DFT results

Formula, Symmetry, Case, Theory, Remark, Volume [Å³ per atom], measured
SnTiSi2O8, Pmmm, -, rigid-ion Morse (force field), -, 9.8, -
fluorite titanium(IV) oxide, -, -, GGA-PBEsol, -, 9.1, TiO2 (P42/mnm): volume = 10.39 Å³/atom (diffraction)
TiTa, Cmmm, -, GGA-PBE, -, 17.7, -
Sc₂NbVGa₄Sb₄, C222, -, GGA-PBEsol, -, 18.9, -
TiMoCN, P3m1, -3.6% equibiaxial strain in (101̄0), GGA-PBEsol, -, 9.5, -
Na₂H₂OTe, Pm, "ε_[010] = -2%, uniaxial", GGA-PBEsol, -, 17.5, -
InGaAsBi, Pmm2, -, PET-MAD-S 1.6 (machine-learned potential), -, 30.1, -
ZrTaWC3, P-3m1, -0.8% uniaxial strain along [1-100], PET-MAD-S 1.6 (machine-learned potential), -, 11.4, -
WZ gallium monoarsenide, -, "ε_[112̄0] = +2.4%, uniaxial", Tersoff (force field), -, 22.8, unstrained GaAs (F-43m): volume = 22.59 Å³/atom (diffraction)
NbVO₅, Cc, "ε_[001] = +3%, uniaxial", PET-OMat-S (machine-learned potential), -, 12.0, -
TaNbO₅, P2/m, -0.75% equibiaxial strain in (001), GGA-PBEsol, -, 13.7, -
4H-zinc monosulfide, -, -, rSCAN, -, 19.5, "volume = 19.81 Å³/atom (4-layer polytype, diffraction)"
Zr₂TiVSi₄, Pmm2, under 6 GPa, MACE-MPA-0 (machine-learned potential), -, 15.6, -
TaSiC₂, R3m, -, GGA-PBE, -, 12.4, -
ordered Ni₂Ge₀.₅Si₀.₅, P6̄m2, under 5 GPa, GGA-PBEsol, -, 10.8, -
TiTaW2Mo4, R-3m, +0.5% biaxial strain in the (0001) plane, EAM (force field), -, 16.3, -
TlI, Fm-3m, -, r²SCAN, -, 43.8, TlI (Pm-3m): volume = 36.99 Å³/atom (diffraction)
Hf₂ZrTiO₈, I4̄2m, -, GGA-PBE, -, 11.1, -
ordered Si₀.₅Ge₀.₄Sn₀.₁, R3m, +0.8% equibiaxial strain in (0001), GFN1-xTB (tight binding), -, 24.0, -
B1 rubidium chloride, -, under 1.5 GPa, GGA-PBE, -, 34.4, RbCl (Fm-3m) at ambient pressure: volume = 35.60 Å³/atom (diffraction)
elemental sulfur, Pm3̄m, "ε_[111] = +1.5%, uniaxial", TPSS, "doubtful: the k-mesh, or the interpolation on it, may be too coarse", 17.4, "unstrained S (Fddd): volume = 26.15 Å³/atom (293 K, diffraction)"
HfSSe, P3m1, -, rev-vdW-DF2, -, 23.4, -
RhCuAl₄, P4/mmm, -, r²SCAN, -, 16.4, -
WCu, Pm-3m, -, GGA-PBEsol, -, 13.5, -